DFT results

Calculations on Ge4Sn2STe5 (P3m1, trigonal) with DFT-HSE06 (remark: doubtful: it includes the strain energy of another functional's geometry) yield a formation enthalpy of -0.11 eV/atom.
Calculations on ordered Sr0.5Ca0.5P2 (C2, monoclinic) with HSE12 (remark: doubtful: the k-mesh, or the interpolation on it, may be too coarse) yield a DOS near E_F (about ±0.2 eV) of 0.145 states/eV per atom.
Experimentally, Ta5B6 (Cmmm) has a volume of 10.61 Å³/atom (diffraction). Calculations on Ta5B6 (Cmmm, orthorhombic) with DFT-PBEsol yield an average volume per atom of 10.5 Å3/atom.
Calculations on ZnHfO3 (R-3) (on the lattice of ZnTiO3) with PET-OMat-S (machine-learned potential) yield an elastic stiffness c44 of 50.84 GPa, a ν (Hill average) of 0.397, a longitudinal sound speed in the polycrystalline material of 5.886 km/s, a transverse wave speed c_T in a polycrystalline solid of 2.434 km/s and a Debye temperature Θ_D from the average sound velocity of 372.1 K.
With DFT (LDA), we obtain for Ge6Se5Te (C2/m, monoclinic) (+3% uniaxial strain along [100], other dimensions held) (remark: doubtful: the gap is so narrow that the bands may be crossed or inverted) a calculated band-gap energy of 0.03 eV.
In the lab, unstrained ZrFe2 (Fd-3m) shows a saturation moment per atom of 1.047 μB (4.2 K, saturation magnetization). Calculations on C15 ZrFe2 (-1.5% biaxial strain in the (001) plane) with AM05 yield a net magnetization of 0.96 μ_B/atom.
Calculations on Pb2ScO3F (P4/nmm, tetragonal) with DFT-PBEsol yield a wavenumber of the lowest-lying optical phonon at the Brillouin zone centre (negative if imaginary) of -110.1 cm^-1.
With DFT-r2SCAN, we obtain for RuTiTaO6 (P4_2nm, tetragonal) a calculated band-gap energy of 0.18 eV.
As measured, ZnSe (zincblende, F-43m) has a band gap of 2.82 eV (0 K). With r²SCAN+D3(BJ)-ATM, we obtain for ZnSe (P6_3mc, hexagonal) a calculated smallest direct gap of 1.803 eV.
Calculations on PrTiGe (P4/nmm) with DFT-r2SCAN (remark: doubtful) yield a net magnetization of 1.33 μ_B/atom.
With DFT-HSE06, we obtain for MgCN2 (R-3m, rhombohedral) (-3% uniaxial strain along [0001], other dimensions held) a calculated band-gap energy of 5.41 eV.
Calculations on CuV2O6 (P-1) (-2.4% biaxial strain in the (001) plane, other dimensions held) with DFT-HSE06 yield a calculated band-gap energy of 3.42 eV.